| crystal | symmetry | case | theory | result | lab value |
|---|---|---|---|---|---|
| Mg₂H₁₃B₃ | No. 5 | - | an optimally tuned hybrid (PBE-based) | calculated excess of the least direct gap over the band gap, by the optimally tuned hybrid 0.53 eV; tuned share of exact exchange at short range 53.1 %; spread of the Wannier function that it's tuned on 1.28 Å² | - |
| MnCuKSe₂ | No. 119 | - | r2SCAN+rVV10 | formation energy -0.94 eV per atom | - |
| Al₂ZnSe₄ | No. 38 | compare: structure | PBEsol against the same structure | energy in PBEsol above the lower structure in its try's report 42 meV per atom | - |
| PaRbSe₃ | No. 62 | - | r2SCAN+rVV10 | net magnetic moment 0.00 μB per atom | - |
| LaNaO₂ | No. 141 | - | HSE06 hybrid DFT | net magnetic moment 0.00 μB per atom | - |
| defect chalcopyrite Al₂CdSe₄ | - | - | HSE06 hybrid DFT | calculated band gap 3.08 eV | band gap 3.07 eV (single crystal, 85 K, transmittance and reflectance) |
| MgSiO₃ majorite | - | - | r2SCAN meta-GGA | bulk modulus 164 GPa | bulk modulus 166 GPa (majorite, tetragonal garnet, polycrystal, adiabatic, Brillouin scattering) |
| Mg2Mn3Ni8Sn3 | Pm-3m | - | r2SCAN meta-GGA | density 7.96 g/cm³; energy above competing phases 47 meV/atom; cohesive energy 3.98 eV/atom; states at Fermi level 0.63 per eV per atom | - |
| α-Zr₂N₂S | - | - | DFT (PBE) | net magnetic moment 0.00 μB per atom | - |
| Li₃PSe₄ | No. 215 | - | the Bethe-Salpeter equation (on r2SCAN's bands) | binding energy of the lowest singlet exciton by the Bethe-Salpeter equation 1.303 eV; height of the first bright exciton above the lowest singlet 795 meV; total oscillator strength of the first bright exciton 0.43 per nm³; best-polarised oscillator strength of the first bright exciton 0.4 per nm³; height of the lowest singlet exciton above the lowest triplet 332.6 meV | - |
| Al₃Tl₂Cs₂F₁₃ | No. 10 | - | r2SCAN+rVV10 | net magnetic moment 0.00 μB per atom | - |
| RePbO₄Cl | No. 176 | - | HSE06 hybrid DFT | calculated least direct gap 4.21 eV | - |